Calculated properties

We ran SevenNet-l3i5 (machine-learned potential) on CdMg<sub>2</sub>O<sub>4</sub>Zn (P4/mmm, tetragonal) and found that its volume is 11.1 Å³ per atom.
In experiments on CoFe (Pm-3m), the volume is 11.66 Å³/atom (diffraction). When CoFe (Cm, monoclinic) is calculated with PBEsol, the volume is 10.9 Å³ per atom.
We ran PBE on AlBiIn<sub>2</sub>P<sub>2</sub> (P3m1, trigonal) and found that its volume is 28.3 Å³ per atom.
Experiment gives unstrained Sb2Te3 (R-3m) a volume of 31.97 Å³/atom (302 K, diffraction). When Sb<sub>2</sub>Te<sub>3</sub> (R-3m, rhombohedral) (-1.5% biaxial strain in the (0001) plane) is calculated with r2SCAN+rVV10, the volume is 32.5 Å³ per atom.
We ran PET-OMat-S (machine-learned potential) on Mo<sub>2</sub>P<sub>4</sub>TaW (Amm2, orthorhombic) and found that its volume is 14.9 Å³ per atom.
We ran MACE-MPA-0 (machine-learned potential) on Mg<sub>3</sub>MnO<sub>4</sub> (Pm-3m, cubic) and found that its volume is 10.3 Å³ per atom.
We ran PBEsol on Cs3Cl2Br (Immm) and found that its volume is 42.9 Å³ per atom.
We ran PBE on CdO<sub>4</sub>Zn<sub>3</sub> (Amm2, orthorhombic) (-0.5% biaxial strain in the (001) plane) and found that its volume is 13.5 Å³ per atom.
When O<sub>6</sub>Sr<sub>2</sub>TiZr (Pmm2, orthorhombic) is calculated with r2SCAN+rVV10, the volume is 13.2 Å³ per atom.
We ran MACE-MPA-0 (machine-learned potential) on W5Co3Pt2 (P4/mmm) and found that its volume is 14.1 Å³ per atom.
When GeSi5 (P3m1) (+1.5% biaxial strain in the (0001) plane) is calculated with PET-OMat-S (machine-learned potential), the volume is 21.4 Å³ per atom.
Experimentally, unstrained CoF4Li (P21/c) has a volume of 10.61 Å³/atom (diffraction). We ran PBE on CoF<sub>4</sub>Li (P2<sub>1</sub>/c, monoclinic) (-3% uniaxial strain along [100]) (remark: not the ground state) and found that its volume is 11.1 Å³ per atom.
We ran MACE-MPA-0+D3(BJ) (machine-learned potential) on Mg<sub>3</sub>N<sub>8</sub>Si<sub>4</sub>Zn (P1, triclinic) and found that its volume is 10.5 Å³ per atom.
We ran PBEsol on N<sub>5</sub>Nb<sub>2</sub>TaTi<sub>2</sub> (C2/m, monoclinic) and found that its volume is 10.0 Å³ per atom.
We ran r2SCAN on Ge<sub>5</sub>Si<sub>2</sub>Sn (P3m1, trigonal) (-0.5% uniaxial strain along [0001]) and found that its volume is 23.4 Å³ per atom.
Experimentally, Fe (Im-3m) has a volume of 11.64 Å³/atom (10 K, diffraction). We ran LDA on Fe (Fm-3m, cubic) and found that its volume is 9.6 Å³ per atom.
Experimentally, CdSe (P63mc) has a volume of 28.05 Å³/atom (diffraction). We ran PBE+D4 on wurtzite CdSe (P63mc) and found that its volume is 28.8 Å³ per atom.
When CdHgSeTe (R3m, rhombohedral) (at 3 GPa) is calculated with LDA, the volume is 29.1 Å³ per atom.
When In<sub>4</sub>S<sub>3</sub>Se (P1, triclinic) (+0.75% biaxial strain in the (001) plane) is calculated with PET-OMAD-S+D3(BJ) (machine-learned potential), the volume is 22.2 Å³ per atom.
We ran PBEsol on Co<sub>3</sub>PdPt<sub>2</sub> (P3m1, trigonal) and found that its volume is 13.0 Å³ per atom.
We ran PET-OMat-S (machine-learned potential) on Zr3Mo4CrN8 (P3m1) (+0.8% uniaxial strain along [0001]) and found that its volume is 10.8 Å³ per atom.
In the lab, CuO (C2/c) shows a volume of 10.13 Å³/atom (diffraction). We ran PET-MAD-S 1.6 (machine-learned potential) on CuO (P4<sub>2</sub>/mmc, tetragonal) and found that its volume is 10.7 Å³ per atom.
When B<sub>6</sub>P (R-3m, rhombohedral) (at 3 GPa) is calculated with AM05, the volume is 8.5 Å³ per atom.
We ran LDA on TaVS5 (Pm) (at 3 GPa) and found that its volume is 18.1 Å³ per atom.